Simulation summary

Calculations on TcY2LiH6 (space group Fm-3m, no. 225) with r2SCAN (remark: the magnetic order is undecided) yield a net magnetization of 0.0 μB per atom. Calculations on InRhRb2H6 (space group Fm-3m, no. 225) with r2SCAN yield an effective mass of electrons of 0.35 m₀. Calculations on Mo2O6·H2O (space group R3, no. 146) with r2SCAN yield a ρ of 3.42 g/cc, an E_hull (compound itself excluded from the hull) of 12 meV/atom and an atomisation energy per atom of 5.04 eV per atom. With PBEsol, we obtain for Bi2Hf (space group I4/mcm, no. 140) a logarithmic average phonon frequency ω_log of 9.2 meV and a λ⟨ω²⟩ of 29 meV². Calculations on Rh3SrB2 (space group P6/mmm, no. 191) with PBEsol yield a ΔHf of -0.6 eV per atom. Calculations on Ti2HgSrO6 (space group P42/nmc, no. 137) with r2SCAN yield a maximum phonon frequency ω_max at the Gamma point (no NAC) of 775 cm^-1. Calculations on defect chalcopyrite Ga2CdSe4 (space group I-4, no. 82) with r2SCAN yield an atomic volume of 26 Å³/atom. Experimentally, Ga2CdSe4 (I-4) has a volume of 25.28 Å³/atom (diffraction). Calculations on FePSe (space group P21/c, no. 14) with r2SCAN yield a ρ of 6.31 g/cc and an atomisation energy per atom of 3.91 eV per atom. Experiment gives it a density of 6.2 g/cm³ (arsenopyrite type, 298 K, X-ray density).